DFT results

InZn4Ag3La2 (P-4m2) was studied in r²SCAN, where its field gradient Vzz (La) equals 5.35 ×10²¹ V/m², its field gradient's asymmetry (La) equals 0.05, its quadrupole coupling size (La) equals 26.6 MHz, its highest NQR line (La) equals 5.71 MHz, its field gradient Vzz (In) equals -9.08 ×10²¹ V/m² and its field gradient's asymmetry (In) equals 0.00.
Within r2SCAN+U+rVV10, manganese dichloride (P-3m1) is found to have a field gradient Vzz (Mn) of 0.81 ×10²¹ V/m², a field gradient's asymmetry (Mn) of 0.00, a quadrupole coupling size (Mn) of 6.45 MHz, a highest NQR line (Mn) of 1.94 MHz, a field gradient Vzz (Cl) of -2.32 ×10²¹ V/m² and a field gradient's asymmetry (Cl) of 0.00.
Within r²SCAN, Ag2Zn2Sn (P4/mbm) is found to have a field gradient Vzz (Ag) of 6.28 ×10²¹ V/m², a field gradient's asymmetry (Ag) of 0.67, a field gradient Vzz (Zn) of -2.16 ×10²¹ V/m², a field gradient's asymmetry (Zn) of 0.40, a quadrupole coupling size (Zn) of 6.36 MHz and a highest NQR line (Zn) of 1.85 MHz.
Ir2ScSiB (I4mm) was studied in r²SCAN, where its field gradient Vzz (Sc) equals -3.42 ×10²¹ V/m², its field gradient's asymmetry (Sc) equals 0.00, its quadrupole coupling size (Sc) equals 18.2 MHz, its highest NQR line (Sc) equals 3.90 MHz, its field gradient Vzz (Si) equals -1.52 ×10²¹ V/m² and its field gradient's asymmetry (Si) equals 0.00.
Within r²SCAN, NaBaVO4 (Cmcm) is found to have a field gradient Vzz (Na) of -0.79 ×10²¹ V/m², a field gradient's asymmetry (Na) of 0.55, a quadrupole coupling size (Na) of 1.99 MHz, a highest NQR line (Na) of 1.04 MHz, a field gradient Vzz (Ba) of 2.06 ×10²¹ V/m² and a field gradient's asymmetry (Ba) of 0.81.
Sr4SiAs4 (P42/nmc) was studied in r2SCAN+rVV10, where its field gradient Vzz (Sr) equals -2.51 ×10²¹ V/m², its field gradient's asymmetry (Sr) equals 0.91, its quadrupole coupling size (Sr) equals 18.5 MHz, its highest NQR line (Sr) equals 2.87 MHz, its field gradient Vzz (Si) equals 0.193 ×10²¹ V/m² and its field gradient's asymmetry (Si) equals 0.00.
Within r2SCAN+rVV10, C3H5KN4O3S (P21/c) is found to have a field gradient Vzz (K) of 1.92 ×10²¹ V/m², a field gradient's asymmetry (K) of 0.47, a quadrupole coupling size (K) of 2.81 MHz, a highest NQR line (K) of 1.45 MHz, a field gradient Vzz (S) of -1.03 ×10²¹ V/m² and a field gradient's asymmetry (S) of 0.55.
YCaTeSe (R3m) was studied in r2SCAN+rVV10, where its field gradient Vzz (Ca) equals -0.02 ×10²¹ V/m², its field gradient Vzz (Y) equals -0.35 ×10²¹ V/m², its field gradient's asymmetry (Y) equals 0.00, its field gradient Vzz (Te) equals 4.44 ×10²¹ V/m², its field gradient's asymmetry (Te) equals 0.00 and its field gradient Vzz (Se) equals -1.73 ×10²¹ V/m².
Within r²SCAN, BaSeO4 (Pnma) is found to have a field gradient Vzz (Ba) of 7.21 ×10²¹ V/m², a field gradient's asymmetry (Ba) of 0.88, a quadrupole coupling size (Ba) of 41.1 MHz, a highest NQR line (Ba) of 23.0 MHz, a field gradient Vzz (Se) of -1.06 ×10²¹ V/m² and a field gradient's asymmetry (Se) of 0.43.
Within r2SCAN+rVV10, CsHBrF (Pm) is found to have a field gradient Vzz (F) of 19.0 ×10²¹ V/m² and a field gradient's asymmetry (F) of 0.07.
Within r2SCAN+U, WTiO4 (Cmmm) is found to have a field gradient Vzz (Ti) of -3.13 ×10²¹ V/m², a field gradient's asymmetry (Ti) of 0.64, a quadrupole coupling size (Ti) of 18.7 MHz, a highest NQR line (Ti) of 3.83 MHz, a field gradient Vzz (W) of -26.6 ×10²¹ V/m² and a field gradient's asymmetry (W) of 0.64.
TiTa3Ge2C2 (P3m1) was studied in r²SCAN, where its field gradient Vzz (Ti) equals 0.98 ×10²¹ V/m², its field gradient's asymmetry (Ti) equals 0.00, its quadrupole coupling size (Ti) equals 5.84 MHz and its highest NQR line (Ti) equals 1.25 MHz.
Within r2SCAN+rVV10, C12H2F8N2S4 (P21/c) is found to have a field gradient Vzz (H) of 3.28 ×10²¹ V/m², a field gradient's asymmetry (H) of 0.19, a quadrupole coupling size (H) of 0.227 MHz, a highest NQR line (H) of 0.181 MHz, a field gradient Vzz (N) of -9.74 ×10²¹ V/m² and a field gradient's asymmetry (N) of 0.43.
Measurements on NbB2 (P6/mmm) find a quadrupole coupling of 33.6 MHz (for Nb, for ⁹³Nb, by nuclear magnetic resonance, on a powder). AlB2-type NbB2 (P6/mmm) was studied in r²SCAN, where its field gradient Vzz (Nb) equals 4.68 ×10²¹ V/m², its field gradient's asymmetry (Nb) equals 0.00, its quadrupole coupling size (Nb) equals 36.2 MHz, its highest NQR line (Nb) equals 6.03 MHz, its field gradient Vzz (B) equals 0.08 ×10²¹ V/m² and its field gradient's asymmetry (B) equals 0.00.
Within r2SCAN+rVV10, Rh2AsTe (P4mm) is found to have a field gradient Vzz (Te) of -11.2 ×10²¹ V/m² and a field gradient's asymmetry (Te) of 0.00.
Ni9Ba2B6 (R-3c) was studied in r²SCAN, where its field gradient Vzz (Ba) equals 21.6 ×10²¹ V/m², its field gradient's asymmetry (Ba) equals 0.00, its quadrupole coupling size (Ba) equals 123 MHz, its highest NQR line (Ba) equals 61.6 MHz, its field gradient Vzz (B) equals 0.24 ×10²¹ V/m² and its field gradient's asymmetry (B) equals 0.86.